First-principles data

Hf3SiO8 (space group No. 71), [010] axis strained uniaxially by +0.8%
functional: SevenNet-0 (machine-learned potential)
mean atomic volume: 11.6 Å³/atom

DyLaNi2C4 (space group Amm2), +1.2% biaxial strain in the (001) plane
functional: SevenNet-l3i5 (machine-learned potential)
mean atomic volume: 13.2 Å³/atom

ordered ZnSe0.4Te0.6 (space group No. 119)
functional: Stillinger-Weber (force field)
mean atomic volume: 26.2 Å³/atom

In7AlAs8 (space group Pmm2)
functional: DFT (PBEsol)
mean atomic volume: 27.5 Å³/atom

La2ScInO6 (space group No. 14), biaxial ε_∥ = +2.4%, (001) plane
functional: MACE-MPA-0 (machine-learned potential)
mean atomic volume: 14.3 Å³/atom

sphalerite zinc telluride, biaxial ε_∥ = +1.6%, (001) plane
functional: DFT (PBEsol)
mean atomic volume: 28.3 Å³/atom
lab value: unstrained ZnTe (F-43m): volume 28.08 Å³/atom (diffraction)

Ca2ZnF6 (space group No. 71)
functional: PBE+D3(BJ)
mean atomic volume: 12.7 Å³/atom

bcc calcium
functional: DFT (PBE)
mean atomic volume: 40.7 Å³/atom
lab value: Ca (Fm-3m): volume 43.93 Å³/atom (298 K, diffraction)

Cs4RhCuC4 (space group P-3m1)
functional: PET-OMat-S (machine-learned potential)
mean atomic volume: 29.3 Å³/atom

Ga2Al4NP5 (space group No. 156)
functional: GFN1-xTB (tight binding)
mean atomic volume: 20.3 Å³/atom

Cu3Al5 (space group No. 25), [001] axis strained uniaxially by -0.75%
functional: EAM (force field)
mean atomic volume: 13.4 Å³/atom

Ru2Co2NiSi10 (space group No. 160), [0001] axis strained uniaxially by +0.75%
functional: DFT (PBE)
mean atomic volume: 13.9 Å³/atom

NaBiOTe (space group No. 129)
functional: DFT (PBEsol)
mean atomic volume: 22.0 Å³/atom

rutile GeO2 (space group P42/mnm), at 10 GPa
functional: PBE+D3
mean atomic volume: 9.4 Å³/atom
lab value: GeO2 (P42/mnm) at ambient pressure: volume 9.20 Å³/atom (diffraction)

wurtzite InN (space group P63mc)
functional: r2SCAN+D4
mean atomic volume: 15.5 Å³/atom
lab value: volume 15.39 Å³/atom (diffraction)

ordered Si0.5Ge0.5 (space group No. 187), biaxial ε_∥ = -1.5%, (10-10) plane
functional: r2SCAN meta-GGA
mean atomic volume: 20.8 Å³/atom